Computed values

orthorhombic FeSe2 was studied in RPBE, where its m_spin(Fe) equals 0.00 μ_B.

Within DFT (PBE), BaFe2Se3 (space group Pnma) is found to have a m_spin(Fe) of 2.85 μ_B. As measured, it has an ordered moment of 2.75 μB (for Fe, at 5 K, by neutron diffraction, on a powder).